DFT results

When NaLiTl (space group P-3m1, #164) is calculated with r2SCAN, the volume is 23.7 Å³/atom. When RhO2 (space group P42/mnm) is calculated with r2SCAN, the formation energy is -0.96 eV/atom. In the lab, RhO2 (P42/mnm) shows a formation enthalpy of -244.9 kJ/mol, or -0.8462 eV/atom (powder, 298.15 K, solid-state EMF cell). When CsICl2 (space group R-3m, #166) is calculated with r2SCAN+rVV10, the change of the mean refractive index with pressure is 49.10 10⁻³ per GPa, the largest stress-optic coefficient is 33.25 per TPa, the largest acousto-optic figure of merit for longitudinal sound is 71.1 10⁻¹⁵ s³/kg and the largest Brillouin figure n⁷p²/ρv is 925.4 10⁻⁹ m² s/kg. When TeCl2F2 (space group P-3) is calculated with r2SCAN+D4, the computed least direct gap is 3.06 eV. When K2TiGeSe4 (space group I-42m, #121) is calculated with r2SCAN+rVV10, the formation energy is -1.11 eV/atom. We ran r2SCAN+rVV10 on CaSiH (space group Cmcm) and found that its magnetic moment is 0.00 μB/atom. We ran r2SCAN on NaTaKr2F6 (space group Fm-3m, #225) and found that its electronic permittivity by r2SCAN is 2.15. When SnTaS2 (space group P-6m2, #187) is calculated with r2SCAN+rVV10, the magnetic moment is 0.00 μB/atom.